Compound, Symmetry, System, lab value, Theory, Remark, Result
Mg5 Zn1, "R32, #155", "Hg-on-Zn substitution, 1 in 8", -, WC, doubtful: it includes the strain energy of another functional's geometry, substitution energy -1.17 eV
wurtzite-derived Mg₂SbN₃ (1 0 0) surface, "Cmc2₁, #36", 10.3 Å film, -, HSE12, -, IP 5.83 eV
Mn4 Ti5 W1, "P4/mmm, #123", -, -, GGA-PBEsol, -, a-axis length 2.960 Å; c-axis lattice parameter 15.16 Å; ρ 8.040 g cm⁻³; average nearest-neighbor distance 2.555 Å; smallest interatomic separation 2.516 Å
Ba3 Ge2 In2 (0 1 0) surface, "Immm, #71", 10.1 Å film, -, HSE, -, electronic DOS in a window of about ±0.2 eV centered on the Fermi energy 0.569 states/eV per atom
ordered CdSe₀.₅Te₀.₅, "Cm, #8", -, -, HSE, -, smallest interatomic separation 2.662 Å
Cs1 Pd2 Rb3 Se4, "Cm, #8", -, -, HSE, -, E_f -1.03 eV per atom
Mg2 Se4 Te1 Zn3, "R3m, #160", "neutral missing Mg atom (next to 1 Se and 3 Te), 40-atom cell", -, vdW-DF-cx, -, calculated ε(lowest unoccupied) − ε(highest occupied) 0.000 eV
HfWSi, -, "(100) film, about 10 Å thick", -, GGA-PBEsol, -, electron work function 3.49 eV
Pd1 Si1 Ti1, "P6̄2m, #189", -, -, RPA@r²SCAN, -, E_f -0.80 eV per atom
Ge4 N8 Si1 Zr1, "R3m, #160", "neutral missing N atom (next to 3 Ge and 1 Si), 28-atom cell, from the pure elements", -, SevenNet-l3i5 (machine-learned potential), -, E_form 1.84 eV
As1 S2 Y3 (112̄0) surface, "P3̄m1, #164", 3.9 Å film, -, HSE12, -, calculated VBM–CBM gap 0.00 eV
CdZn3Se2Te2, R3m, "(11-20) surface, 10.5 Å film", -, GGA-PBEsol, -, electron affinity 3.92 eV
Cs2Rb2TeSe, Imma, -, -, TASK, doubtful, reciprocal of the direction-averaged inverse hole effective mass 3.304 m_0
copper(II) hexafluorozirconate (CuZrF₆), "C2/m, #12", "(0 0 1) face, 8.3 Å film", -, r²SCAN, -, surface formation energy 0.20 J/m^2
Na2 Se4 Si1 Zn1 (1 0 0) surface, "I4̄, #82", 16.6 Å film, -, DFT-LDA, -, IP 5.86 eV
Sc3Ir2In3, P-62m, "neutral Sc-on-Ir antisite, 24-atom cell", -, SCAN, -, electronic DOS in a window of about ±0.4 eV centered on the Fermi energy 0.570 states/eV per atom
Cs1 Rb1 Se4 Y2 (112̄0) surface, "P6̄m2, #187", 8.4 Å film, -, r²SCAN, -, IP 4.54 eV
Hf3PdNi2Al3, P-62m, "(10-10) surface, 18.0 Å film", -, r²SCAN+rVV10, doubtful: it includes the strain energy of another functional's geometry, surface formation energy 2.61 J/m^2
Ti2FeAl3, P63/mmc, "neutral Al vacancy, 36-atom cell", -, GGA-PBEsol, -, electronic DOS in a window of about ±0.4 eV centered on the Fermi energy 0.971 states/eV per atom; total magnetic moment per cell 0.000 μ_B; largest atomic spin magnetic moment 0.000 μ_B
M-yttrium tantalate, "C2/c, #15", "Bi-on-Ta substitution, 1 in 4", "undoped YTaO4 (C2/c): optical gap 5.0 eV (single crystal, absorption edge from Tauc plots of polarized transmittance)", DD-r²SCANH, -, calculated largest energy gap near the Fermi level 4.722 eV; calculated ε(lowest unoccupied) − ε(highest occupied) 4.722 eV
Ag1 Au1 S2 Sn1 Te1, "Cc, #9", -, -, r²SCAN, doubtful: it includes the strain energy of another functional's geometry, E_f -0.20 eV per atom
F6 Fr2 Lu1 Rb1, "Fm3̄m, #225", -, -, vdW-DF2, -, average electron effective mass 0.41 m_0
In1 Se2 Y1, "R3̄m, #166", "Hf-on-Y substitution, 1 in 7", -, vdW-DF-C09, "doubtful: the moment doesn't fit the electron count, so bands are partly filled on this k-mesh", calculated largest energy gap near the Fermi level 0.660 eV; calculated ε(lowest unoccupied) − ε(highest occupied) 0.000 eV
titanium monotelluride (TiTe), "Pnma, #62", "(0 1 0) face, 11.0 Å film", -, HSE, doubtful: it includes the strain energy of another functional's geometry, surface formation energy 0.83 J/m^2